Calculated properties

| compound | symmetry | system | functional | computed Eg [eV] | measured |
|---|---|---|---|---|---|
| alpha-GeTe | R3m | +2.25% biaxial strain in the (0001) plane | HSE06@PBE | 0.99 | unstrained GeTe (R3m): optical gap 0.8 eV (crystalline, approximate absorption edge, probably Burstein-shifted above the true gap) |
| alpha-LiAlO2 | R-3m | at 6 GPa | DFT (PBE) | 6.57 | - |
| Zn4GeSiO8 | I-4 | - | r2SCAN meta-GGA | 2.97 | - |
| MoWS2Se2 | Pm, monoclinic | +2% equibiaxial strain in (001) | HSE06@PBE | 0.91 | MoWS2Se2 (alloy, P63/mmc): optical gap 1.74 eV (nanostructure, UV-Vis absorbance) |